Computed values

compound, space group, case, functional, result, experiment
Sb3AlN3P, P3m1, cell parameters taken from In3AlN3P, LDA, DOS within ~0.2 eV of EF 0.332 states/eV per atom, -
Be5Zr, P6/mmm, -, r2SCAN, DOS within ~0.2 eV of EF 0.262 states/eV per atom; modulus of rigidity (Hill average) 116.1 GPa; aggregate Young's modulus Y (VRH) 268.0 GPa; elastic constant C11 249.2 GPa; elastic constant C12 89.42 GPa; elastic constant C13 51.73 GPa, -
MgLaAgSi2, I-4m2, -, HSE12+SOC, DOS within ~0.2 eV of EF 0.268 states/eV per atom, -
Ir2InAl, P4/mmm, -, PBEsol, DOS within ~0.2 eV of EF 0.325 states/eV per atom; Fermi-surface average of vF 7.334 10⁵ m/s; modulus of rigidity (Hill average) 90.72 GPa; aggregate Young's modulus Y (VRH) 239.1 GPa; elastic constant C11 374.0 GPa; elastic constant C12 112.0 GPa, -
AgCuIn2Bi2, F222, -, vdW-DF-C09, DOS within ~0.2 eV of EF 0.392 states/eV per atom, -
epsilon-titanium(II) oxide, -, -, LDA, DOS within ~0.2 eV of EF 0.177 states/eV per atom, -
Cd4SnSe5, I4/mmm, cell parameters taken from Cd4SnS5, PBEsol, DOS within ~0.2 eV of EF 0.184 states/eV per atom, -
palladium cobalt oxide, R-3m, cell parameters taken from RhPdO2, PBEsol, "DOS within ~0.2 eV of EF 0.334 states/eV per atom; Fermi-surface average of vF 2.932 10⁵ m/s; Drude plasma energy ħω_p averaged over directions 2.930 eV; bare in-plane plasma frequency ωp,ab 3.542 eV; directionally averaged resistivity–mean free path product 22.71 10⁻¹⁶ Ω m²; in-plane ρ0 × λ (⊥ c) 16.42 10⁻¹⁶ Ω m²", "CoPdO2 (R-3m): plasma energy = 4.13 eV (in the basal plane, at 295 K, from the optical conductivity, on a single crystal); unstrained CoPdO2 (R-3m): plasma energy = 4.09 eV (single crystal, in the basal plane, Drude fit to the optical conductivity)"
Ni6Ge2Si, P-62m, (0001)-plane biaxial strain: -2%, HSE06, DOS within ~0.2 eV of EF 0.206 states/eV per atom, -
Ti3NbN4, Pm-3m, -, HSE06, DOS within ~0.2 eV of EF 0.314 states/eV per atom, -
Sc4HfAg, P4/mmm, -, PBEsol, DOS within ~0.2 eV of EF 1.545 states/eV per atom; modulus of rigidity (Hill average) 33.28 GPa; aggregate Young's modulus Y (VRH) 86.11 GPa; elastic constant C11 113.6 GPa; elastic constant C12 32.47 GPa; elastic constant C13 58.49 GPa, -
TiRuAl, Cmcm, -, vdW-DF2, DOS within ~0.2 eV of EF 0.653 states/eV per atom, -
PtTe, R3m, -, WC, DOS within ~0.2 eV of EF 0.484 states/eV per atom, -
BaAgAu2Ga, I-4m2, -, AM05, DOS within ~0.2 eV of EF 0.369 states/eV per atom, -
TiTaS3Se, P3m1, on the lattice of HfTaS3Se, r²SCAN+rVV10, DOS within ~0.2 eV of EF 0.452 states/eV per atom, -
InGaB2P3Sb, Cm, -, HSE06, DOS within ~0.2 eV of EF 0.056 states/eV per atom, -
AlZr2Sn, I4/mmm, -, LDA, DOS within ~0.2 eV of EF 0.571 states/eV per atom; Fermi-surface average of vF 5.720 10⁵ m/s, -
Cu6Zn2N, P4/mmm, -, HSE06, DOS within ~0.2 eV of EF 0.202 states/eV per atom, -
Nb5Fe, P4/mmm, (001)-plane biaxial strain: +0.8%, PBEsol, DOS within ~0.2 eV of EF 0.963 states/eV per atom; spin polarization near the Fermi level 5.61 %; maximum local spin moment 1.079 μ_B; strain energy Es 1.692 meV/atom; ⟨σ∥⟩ (tension positive) 2.204 GPa, -
L12 NiPt3, Pm-3m, -, r²SCAN+SOC, DOS within ~0.2 eV of EF 1.339 states/eV per atom; maximum local spin moment 0.970 μ_B; max. abs. orbital moment on a single atom 0.078 μ_B, -
HfWSi, Ima2, -, PBEsol, DOS within ~0.2 eV of EF 0.512 states/eV per atom; modulus of rigidity (Hill average) 113.7 GPa; aggregate Young's modulus Y (VRH) 288.8 GPa; Drude plasma energy ħω_p averaged over directions 2.693 eV; directionally averaged resistivity–mean free path product 24.31 10⁻¹⁶ Ω m²; Poisson's ratio (Hill) 0.270, -
Cu3Au-type PtCu3, -, -, PBEsol+SOC, DOS within ~0.2 eV of EF 0.501 states/eV per atom; Fermi-surface average of vF 5.225 10⁵ m/s, -
Y2N, I4_1/amd, -, PBEsol, DOS within ~0.2 eV of EF 0.964 states/eV per atom, -
BaMgPd2Zn, I-4m2, -, AM05, DOS within ~0.2 eV of EF 0.369 states/eV per atom, -